PBE+D3(BJ) run on HfNCl [Pmmn], sheet, 1 layer finished: electron affinity = 3.96 eV
PBEsol run on rock-salt ScP [Fm-3m], Hf substituting for Sc, 1 in 16 finished: theoretical gap between filled and empty levels = 0.000 eV
PBE run on MgB2Si2 [P21/c, monoclinic], neutral vacancy on the Si sublattice (VSi), 30-atom supercell finished: density of states within about 0.4 eV of the Fermi level = 0.299 states/eV per atom
MACE-MPA-0 (machine-learned potential) run on RuNiSi4 [C2/m] finished: volume = 14.1 Å³ per atom
PBE+D3(BJ) run on ZrTe2 [P-3m1, trigonal], two-dimensional crystal, 5L finished: density of states within about 0.2 eV of the Fermi level = 0.336 states/eV per atom
HSE06@PBE run on (11-20)-oriented AgInGe2O6 surface [R-3, rhombohedral], t_film = 7.8 Å finished: ionization potential = 7.68 eV
MACE-MPA-0 (machine-learned potential) run on CoNiSi4 [R-3m, rhombohedral], In dopant on a Si site (InSi) (10-fold site), 1/16 substitution finished: substitution energy = 1.58 eV
r2SCAN run on CrTiHfN3 [Imm2, orthorhombic] finished: density of states within about 0.2 eV of the Fermi level = 0.301 states/eV per atom, spin polarisation near the Fermi level = -25.64 %, largest spin moment on one atom = 2.819 μB
PBEsol run on NiCu [P4/nmm], (110) surface, 3.5 Å film finished: surface energy = 2.23 J/m²
PBEsol run on (001)-oriented PaC2 surface [I4/mmm, tetragonal], t_film = 12.2 Å finished: density of states within about 0.2 eV of the Fermi level = 0.904 states/eV per atom
r2SCAN+rVV10 run on ScInO3 [R-3, rhombohedral] finished: energy of formation = -2.89 eV per atom
PBEsol run on ordered Mg0.125Cd0.125Zn0.75O [Cm, monoclinic] finished: hole mass (harmonic mean over directions) = 0.456 m_e, energy of mixing from MgZn3O4 and CdZn3O4 in the Pm structure = 2.618 meV/atom
PBEsol run on YMnAl [P4/nmm, tetragonal] finished: energy of formation = -0.16 eV per atom
LDA run on (010)-oriented InSb surface [Pmmn, orthorhombic], t_film = 14.6 Å finished: work function = 4.55 eV [experiment: InSb (zinc blende, F-43m): work function 4.77 eV]
HSE06 run on (100)-oriented SrBiO2Br surface [Cmcm, orthorhombic], t_film = 8.8 Å finished: theoretical band gap = 2.35 eV
LDA run on (010)-oriented K2NaAlAs2 surface [Ibam, orthorhombic], t_film = 7.6 Å (remark: doubtful: it includes the strain energy of another functional's geometry) finished: surface energy = 0.23 J/m²
PBEsol+D3(BJ) run on (11-20)-oriented K4ZnAs2 surface [R-3m, rhombohedral], t_film = 11.4 Å (remark: doubtful: it includes the strain energy of another functional's geometry) finished: surface energy = 0.51 J/m²
r2SCAN run on WNbS2Se2 [P-6m2, hexagonal] (remark: doubtful) finished: density of states within about 0.4 eV of the Fermi level = 0.363 states/eV per atom
LDA run on LiY3S3Se2 [P-62m, hexagonal] finished: mean electron mass = 0.52 electron masses
PBE run on (010)-oriented NbVP2 surface [Imm2, orthorhombic], t_film = 4.9 Å finished: mean distance to the nearest neighbour = 2.396 Å, distance between the film's outermost nuclei = 3.302 Å, shortest distance between two atoms = 2.336 Å
PBE run on Ti2HfCN2 [I4/mmm] finished: energy of formation = -1.44 eV per atom
PBE run on SrHfNi2Sb2 [R3m, rhombohedral], neutral Ni-on-Hf antisite (NiHf), 24 atoms per supercell, pure elements as reference (remark: doubtful: it includes the strain energy of another functional's geometry) finished: defect formation energy = 2.68 eV
SevenNet-l3i5+D3(BJ) (machine-learned potential) run on zinc-blende GaN [F-43m, cubic] finished: longitudinal speed of sound in a polycrystal = 7.016 km/s, transverse speed of sound in a polycrystal = 3.836 km/s, elastic Debye temperature = 563.8 K [experiment: GaN (P63mc): longitudinal speed of sound 7.799 km/s (single crystal, average of measured single-crystal elastic constants), transverse speed of sound 4.444 km/s (single crystal, average of measured single-crystal elastic constants); GaN (wurtzite, P63mc): Debye temperature 600 K]
PBE run on GaAl6 [C2/m, monoclinic] finished: density of states within about 0.4 eV of the Fermi level = 0.389 states/eV per atom